Calculations on P4S5 in P21/m with r2SCAN+D3(BJ) yield a minimum first-shell coordination distance d_min of P of 2.101 Å and a longest P bond length in the first coordination shell of 2.301 Å. Calculations on zinc metatitanate in Pna2_1 ((001)-plane biaxial strain: -1.5%) with GGA-PBE yield a min. optical phonon freq. at Γ (imag. as negative) of 82.14 cm^-1. With DFT-LDA, we obtain for YCd4PO4 in P4/mmm an average volume per atom of 15.8 A^3/atom. Calculations on a 2D sheet of ordered Zn0.5Hg0.5Br2 with GGA-PBEsol yield an electron affinity χ of 4.66 eV. In experiments on AlN (F-43m), the smallest direct gap is 5.93 eV (film, spectroscopic ellipsometry). With r²SCAN, we obtain for zinc blende aluminum nitride (fixed GaN cell) a calculated minimum direct band gap of 4.046 eV. Calculations on a 2D sheet of CaMg2Cl6 with r²SCAN (remark: doubtful: it includes the strain energy of another functional's geometry) yield an enthalpy of formation of -2.30 eV per atom. Calculations on a sheet of SnS2 with GGA-PBEsol (remark: without LO-TO splitting) yield a maximum zone-center phonon frequency (no LO-TO splitting) of 357 cm^-1. With GGA-PBE, we obtain for WCrN2 in P3m1 (remark: doubtful: it includes the strain energy of another functional's geometry) an enthalpy of formation of -0.29 eV per atom. With GGA-PBEsol, we obtain for B2 PdAl in Pm-3m (+1% biaxial strain in the (110) plane) (remark: without LO-TO splitting) a maximum zone-center phonon frequency (no LO-TO splitting) of 244 cm^-1. Calculations on HfSnGe4Si2O16 in C2/m with GGA-PBEsol yield a hole eff. mass (directional harmonic avg.) of 1.497 m₀. Measurements on GeS2 (P21/c) find a formation enthalpy of -125 kJ/mol (at 298 K, by fluorine bomb calorimetry). Calculations on GeS2 in Pa-3 with DFT-LDA yield an enthalpy of formation of -0.14 eV per atom. Calculations on IrCoCu2Al4 in Cmm2 with MACE-MPA-0 (machine-learned potential) yield a G_VRH of 90.19 GPa and a Young's modulus (Voigt–Reuss–Hill average) of 230.4 GPa. Calculations on HfP2S6 in Fdd2 ((001)-plane biaxial strain: -1%) with r²SCAN yield an average volume per atom of 27.0 A^3/atom. Calculations on TiPt3Se4Te4 in P3m1 with DFT-LDA (remark: doubtful: it includes the strain energy of another functional's geometry) yield an enthalpy of formation of -0.39 eV per atom. Calculations on rock salt silver chloride in Fm-3m (under uniaxial strain of -0.75% in the [110] direction) with PBEsol+D3 yield an E_strained − E_unstrained of 0.085 meV atom⁻¹ and a σ_uniaxial (tensile > 0) of -0.164 GPa. With GGA-PBEsol, we obtain for YSc2N3 in P4/mmm ((100)-plane biaxial strain: -0.75%) an average volume per atom of 12.1 A^3/atom. With GGA-PBEsol, we obtain for MgBeS4 in P2_1/c (remark: doubtful: it includes the strain energy of another functional's geometry) an enthalpy of formation of -0.74 eV per atom. In experiments on TiN (Fm-3m), the volume is 9.49 Å³/atom (diffraction). Calculations on rock salt titanium nitride with GFN1-xTB (tight binding) yield an average volume per atom of 9.2 A^3/atom. With MACE-MPA-0 (machine-learned potential), we obtain for MnFe2CoNi8 in Pmmm a min. optical phonon freq. at Γ (imag. as negative) of 109.4 cm^-1. With MACE-MPA-0 (machine-learned potential), we obtain for MgZnSi2Sb4 in I-4 a G_VRH of 15.79 GPa, a Young's modulus (Voigt–Reuss–Hill average) of 42.57 GPa, an elastic modulus C11 of 60.18 GPa, an elastic modulus C12 of 40.85 GPa, an elastic modulus C13 of 40.02 GPa and an elastic modulus C33 of 58.42 GPa. With r²SCAN, we obtain for Ag3CuNi2Sn2 in Pm (uniaxial [001] strain of +2%, laterally clamped) an average distance from each atom to its closest neighbor of 2.680 Å, a minimum first-shell coordination distance d_min of Cu of 2.678 Å and a longest Cu bond length in the first coordination shell of 2.941 Å. Calculations on Pb2HfSnO6 in P4mm (10 GPa) with GGA-PBE (remark: doubtful) yield a lattice constant c of 8.154 Å. With PET-MAD-S 1.6 (machine-learned potential), we obtain for Mg7SeSTe5 in Cm an enthalpy of formation of -1.20 eV per atom. With r²SCAN, we obtain for Hf3Nb3C2N4 in C2/m a minimum first-shell coordination distance d_min of Nb of 2.204 Å and a longest Nb bond length in the first coordination shell of 2.301 Å.